Benchmark for Pb2OClF (Cmme)

Volume
- calculated, DFT-r2SCAN: 21.04 Å³/atom
- calculated, SevenNet-l3i5 (machine-learned potential): 22.1 Å³/atom
- calculated, MACE-MPA-0 (machine-learned potential): 22.32 Å³/atom
- calculated, DFT-PBE: 22.04 Å³/atom
- measured: 20.55 Å³/atom (diffraction)
- measured: 20.66 Å³/atom (diffraction)